Calculated properties

According to AM05, high-pressure hexagonal dilithium carbonate has an average volume per atom of 8.2 Å^3/atom. As measured, Li2CO3 (C2/c) has a volume of 9.74 Å³/atom (diffraction).
At the DFT (PBEsol) level, D022 vanadium trialuminide in I4/mmm (under biaxial strain of +3.6% in the (001) plane, other dimensions fixed) shows a density of states N(E) averaged over approximately E_F ± 0.2 eV of 0.278 states/eV per atom, a ⟨v_F⟩ of 1.874 10⁵ m/s, a strain-induced change in total energy of 35.35 meV per atom and an average in-plane stress (tensile positive) of 10.07 GPa.